Calculated properties

When PdNi2Al [P4/mmm] is calculated with HISS (remark: doubtful: the cell isn't fully relaxed), the calculated electronic band gap is 0.00 eV.
Experiment gives unstrained SiO2 (quartz, P3121) a band gap of 9.0 eV (approximate). We ran HSE06 on alpha-quartz SiO<sub>2</sub> [P3<sub>2</sub>21] (-1% biaxial strain in the (0001) plane) and found that its calculated electronic band gap is 7.88 eV.
When CsRb<sub>2</sub>KF<sub>4</sub> [Imm2] is calculated with PBE0, the calculated electronic band gap is 7.48 eV.
When Ga2AlAsSeS2 [Cm] is calculated with HSE06, the calculated electronic band gap is 1.16 eV.
Measurements on unstrained FeSi2 (β, Cmce) find a band gap of 0.85 eV (direct). When α-FeSi<sub>2</sub> (-1.6% biaxial strain in the (001) plane) is calculated with PBEsol, the calculated electronic band gap is 0.00 eV.
We ran PBEsol on RuZnGa<sub>2</sub> [P4/mmm] and found that its calculated electronic band gap is 0.00 eV.
When KRhSe2 [R3m] (+3% biaxial strain in the (0001) plane, other dimensions held) is calculated with HSE12, the calculated electronic band gap is 1.92 eV.
We ran AM05 on Ca<sub>4</sub>PBiO [I4mm] and found that its calculated electronic band gap is 1.04 eV.
When Ga3AlP2Sb2 [R3m] is calculated with HSE06, the calculated electronic band gap is 0.30 eV.
Experimentally, GaN (wurtzite, P63mc) has a band gap of 3.5 eV. We ran vdW-DF3-opt2 on rock-salt GaN and found that its calculated electronic band gap is 0.37 eV.
When half-Heusler TaRhSn (+4.5% biaxial strain in the (001) plane) is calculated with r2SCAN, the calculated electronic band gap is 0.84 eV.
We ran HLE17 on Sn<sub>2</sub>O<sub>3</sub> [R-3] and found that its calculated electronic band gap is 3.08 eV.
When NaBeSb [P63/mmc] is calculated with DD-r2SCANH, the calculated electronic band gap is 1.64 eV.
In experiments on unstrained NbN (phase not stated), the band gap is 0 eV (a metal, no gap). When WC-type NbN [P-6m2] (-2% uniaxial strain along [11-20]) is calculated with PBEsol, the calculated electronic band gap is 0.00 eV.
When Mg<sub>2</sub>InN [R-3m] is calculated with OFR2, the calculated electronic band gap is 0.00 eV.
When LaBi<sub>2</sub>O<sub>4</sub>I [P4/mmm] is calculated with r2SCANh, the calculated electronic band gap is 2.09 eV.